How well do first-principles methods describe BaPdGe3 (I4mm)?

### Lattice constant c
| source | value | notes |
|---|---|---|
| r2SCAN | 10.36 Å | calculated |
| expt. | 10.365 Å | single crystal, single-crystal X-ray diffraction |

### Lattice constant a
| source | value | notes |
|---|---|---|
| r2SCAN | 4.581 Å | calculated |
| expt. | 4.551 Å | single crystal, single-crystal X-ray diffraction |